DFT results

BiNbO₄ (bismuth niobate) in Cmmm, 4 GPa by HSE03 => theoretical lowest direct bandgap 2.066 eV; vs expt.: BiNbO4 (P-1): optical gap 3.36 eV (at an unstated temperature, by diffuse reflectance, on a polycrystal)
TaSF₂ in P4/mmm, +2% isotropic strain within the (001) plane by r2SCAN meta-GGA => N(E) within ~0.2 eV of EF 0.504 states/eV per atom, avg. Fermi velocity vF 4.737 10⁵ m/s
ordered Sr₀.₅Ba₀.₅RuO₃ in P4/mmm by DFT (PBEsol) => formation energy per atom -1.89 eV/atom
GeBiSbSe₄ in I-4m2, 8 GPa by DFT-LDA => theoretical energy band gap 0.00 eV
Sr₄TiV₂O₁₀ in I4/mmm by PBE+U => largest on-site spin moment 0.980 μ_B
TaP (tantalum phosphide) in I4₁md, under uniaxial strain of -2.4% in the [100] direction by r2SCAN meta-GGA => mean atomic volume 15.6 Å3/atom
Pt₂RhCu₉ in P4/mmm by PW91 => N(E) within ~0.4 eV of EF 0.543 states/eV per atom
L10-ordered MnGa by r2SCAN meta-GGA => net magnetic moment μ 1.42 μ_B/atom